Computed values

When YAlGa$_2$N$_4$ in R3m, No. 160 is calculated with PET-MAD-S 1.6 (machine-learned potential), the elastic constant C44 is 106.1 GPa, the Poisson's ratio (Hill average) is 0.287, the longitudinal speed of sound in a polycrystal is 7.709 km/s, the transverse speed of sound in a polycrystal is 4.210 km/s and the elastic Debye temperature is 641.2 K.

We ran r2SCAN on SnSi4C5 in P3m1 (-3.6% biaxial strain in the (0001) plane) and found that its volume is 11 Å³/atom.

We ran PBEsol on TaNbMo$_3$ in Cm, No. 8 (-1% uniaxial deformation along [010]) and found that its longest distance from Ta to its first shell of neighbours is 3.217 Å and its mean transverse strain is 0.285 %.

When CrFeO$_3$ in R3c, No. 161 is calculated with SevenNet-0 (machine-learned potential), the shear modulus (Hill average) is 65.18 GPa, the Young's modulus (Hill average) is 170.9 GPa, the elastic constant C11 is 238.8 GPa, the elastic constant C12 is 115.2 GPa, the elastic constant C13 is 105.8 GPa and the elastic constant C33 is 226.9 GPa.

We ran PET-OMAD-S (machine-learned potential) on ordered Cd$_{0.625}$Hg$_{0.375}$Te in Pm, No. 6 (+1.5% isotropic strain within the (010) plane) and found that its volume is 35 Å³/atom.

When SmOs3Pb2 in P6/mmm (at 3 GPa) is calculated with r2SCAN, the density of states within about 0.2 eV of the Fermi level is 1.977 states/eV per atom, the spin polarisation near the Fermi level is 39.12 % and the largest spin moment on one atom is 5.312 μB.

We ran r2SCAN on Mo3SiC4 in P-43m (remark: doubtful: it includes the strain energy of another functional's geometry) and found that its formation energy is 0.4 eV/atom.

When NiAs-type PtSb in P6$_3$/mmc, No. 194 is calculated with PBEsol, the density of states within about 0.2 eV of the Fermi level is 0.442 states/eV per atom, the mean Fermi velocity is 8.050 10⁵ m/s and the melting point is 1212 K. Experimentally, it has a melting point of 1050 °C (incongruent).

We ran vdW-DF2 on alpha-Sn in Fd-3m, No. 227 and found that its volume is 42 Å³/atom. As measured, it has a volume of 34.19 Å³/atom (diffraction).

We ran LDA on InGa$_5$N$_6$ in Cm, No. 8 ([001] axis strained by +3%, remaining dimensions unchanged) and found that its hole mass (harmonic mean over directions) is 0.405 m_e, its energy relative to the unstrained cell is 11.63 meV/atom and its uniaxial stress, positive in tension is 10.32 GPa.

When LaPb$_2$TaO$_6$ in C2/m, No. 12 is calculated with PBE, the mean electron effective mass is 0.36 m_e.

We ran PBEsol on Pb$_7$SnS$_4$Se$_4$ in Cmmm, No. 65 and found that its volume is 27 Å³/atom.